Computed values

Task: estimate the PBEsol result for Fe9Al2Zn (P-3m1).
Answer: enthalpy of formation -0.1 eV atom⁻¹

Q: What does r2SCAN give for Cu1 H6 Pb1 (R-3m, No. 166)?
A: The mean density of states in a window of roughly ±0.2 eV centred on EF is 0.161 states/eV per atom.

When unstrained Ca1 Mn2 P2 (P-3m1) is measured, the ordered moment is 4.2 μB (single crystal, for Mn, 6 K, single-crystal neutron diffraction).
Q: What does HSE06 give for Ca1 Mn2 P2 (I4/mmm, No. 139) (-0.5% biaxial strain in the (001) plane)?
A: The mean density of states in a window of roughly ±0.2 eV centred on EF is 0.181 states/eV per atom, the electron spin polarization in an energy window around EF is -4.78 % and the highest spin magnetic moment among all atomic sites is 1.959 μB.

Task: estimate the r2SCAN+SOC result for Ag2 Al1 Ti1 (P4/mmm, No. 123).
Answer: net spin moment 0.3 μ_B/atom

Q: What does PET-OMat-S (machine-learned potential) give for Hf2 In1 Os1 (P4/mmm, No. 123)?
A: The softest optical mode frequency at q = 0 (negative if unstable) is 68.09 cm⁻¹.

In experiments on unstrained PdSe2 (distorted pyrite-type orthorhombic, Pbca), the band gap is 0.4 eV.
Q: What does HSE06 give for 1T-palladium diselenide (+2% uniaxial strain along [1-100], other dimensions held)?
A: The calculated bandgap is 0.0 eV.

Task: estimate the RPA@PBEsol result for CoAu2Sn2 (P3m1) (remark: doubtful: it includes the strain energy of another functional's geometry).
Answer: enthalpy of formation 0.0 eV atom⁻¹

Task: estimate the CHGNet 0.3.0 (machine-learned potential) result for magnesium metasilicate post-perovskite (-1.2% uniaxial strain along [100]).
Answer: strain-induced change in total energy 1.457 meV atom⁻¹ and applied uniaxial stress (σ > 0 for tension) -4.669 GPa

Task: estimate the PBEsol result for CsCl-type NiHf.
Answer: c44 47.74 GPa, isotropic Poisson ratio (VRH) 0.383, polycrystalline P-wave velocity 4.189 km/s, transverse acoustic velocity vT in polycrystalline form 1.825 km/s and Debye temperature from elastic wave velocities 245.9 K

Task: estimate the r2SCAN result for Ti5Cu6Al (Immm).
Answer: polycrystalline P-wave velocity 5.727 km/s, transverse acoustic velocity vT in polycrystalline form 2.856 km/s and Debye temperature from elastic wave velocities 395.4 K

Task: estimate the optPBE-vdW result for M'-type lutetium orthotantalate.
Answer: calculated bandgap 4.1 eV

Task: estimate the rev-vdW-DF2 result for S1 Se1 Si1 (P2, No. 3) (on the lattice of GeSSe) (remark: doubtful: it relaxed to a cell whose proportions differ from the given one's by over 8%).
Answer: Hill-averaged shear modulus GH 16.32 GPa, aggregate Young's modulus Y (VRH) 39.59 GPa and isotropic Poisson ratio (VRH) 0.213

Q: What does r2SCAN give for Ga4C2SSe (I-4)?
A: The enthalpy of formation is -0.2 eV atom⁻¹.

Q: What does optB88-vdW give for Ag1 O6 Sr2 W1 (C2/m, No. 12) (+3.6% uniaxial strain along [001])?
A: The calculated bandgap is 0.0 eV.

Task: estimate the LDA result for MgV2S4 (Fd-3m) (spins up-up-down-down).
Answer: calculated bandgap 0.0 eV

Task: estimate the PBEsol+SOC result for C6H23N3NiO7Te (P-1, No. 2) (remark: doubtful).
Answer: harmonic mean of the directional hole effective masses 7.676 m_0

Task: estimate the r2SCAN-L result for InAl3N3Sb (P3m1).
Answer: mean density of states in a window of roughly ±0.2 eV centred on EF 0.124 states/eV per atom

Task: estimate the HSE06 result for a 2D sheet of tungsten disulphide.
Answer: IP 6.3 eV

Task: estimate the SevenNet-0 (machine-learned potential) result for C2 Pt1 Tb1 (Amm2, No. 38).
Answer: softest optical mode frequency at q = 0 (negative if unstable) 99.25 cm⁻¹

Task: estimate the HSE06 result for Nd1 Pd2 Sn2 (I4/mmm, No. 139) (remark: doubtful: the cell isn't fully relaxed).
Answer: calculated bandgap 0.0 eV

Q: What does PBEsol give for Pd6AuAl2 (Fmmm) (remark: without LO-TO splitting)?
A: The highest Γ-point phonon frequency is 284 cm⁻¹.

Experimentally, unstrained HfO2 (P21/c) has a volume of 11.53 Å³/atom (diffraction).
Q: What does PET-OMat-S (machine-learned potential) give for tetragonal hafnium dioxide (-1.6% uniaxial strain along [110])?
A: The V/N is 11 Å³ per atom.

Q: What does v2-sregTM give for As6 Mo1 Ta1 W4 (P3m1, No. 156) (+1.6% uniaxial strain along [0001])?
A: The mean density of states in a window of roughly ±0.4 eV centred on EF is 1.021 states/eV per atom.

Q: What does BLYP+U+SOC give for Cd3 Dy1 (Fm-3m, No. 225) (remark: not the ground state)?
A: The net spin moment is 1.3 μ_B/atom.

Task: estimate the r2SCAN result for La6UO12 (R-3) (+0.5% biaxial strain in the (0001) plane).
Answer: softest optical mode frequency at q = 0 (negative if unstable) 88.47 cm⁻¹, mean high-frequency relative permittivity 4.286, n_avg (long-wavelength limit, mean over directions) 2.070 and optical anisotropy Δn (ne − no) -0.054

Q: What does revTPSS give for Al1 Ge2 O7 Sc1 (C2, No. 5)?
A: The calculated bandgap is 4.1 eV.

Q: What does HISS give for Al1 Au1 Se4 Sn1 (I-4, No. 82)?
A: The B0 is 36 GPa.

Task: estimate the PBEsol result for Ir1 Pt1 (R-3m, No. 166).
Answer: ρ_calc 22.12 g/cm^3, average nearest-neighbor distance 2.729 Å, length of lattice vector a 2.750 Å, c 13.31 Å and minimum distance from Pt to any other atom 2.729 Å

Task: estimate the PET-OMat-S (machine-learned potential) result for Mo5 Nb1 W3 (Imm2, No. 44).
Answer: V/N 16 Å³ per atom

Q: What does r2SCAN+rVV10 give for Sr2Pt3CuSn4 (P-4m2) (remark: doubtful: it includes the strain energy of another functional's geometry)?
A: The enthalpy of formation is -0.8 eV atom⁻¹.

Task: estimate the HISS+SOC result for Pd2 Ru1 Sc4 Zn1 (R-3m, No. 166).
Answer: calculated bandgap 0.0 eV

Task: estimate the rSCAN result for Mg2 Mn1 S6 Sc2 (C2/m, No. 12).
Answer: highest spin magnetic moment among all atomic sites 4.406 μB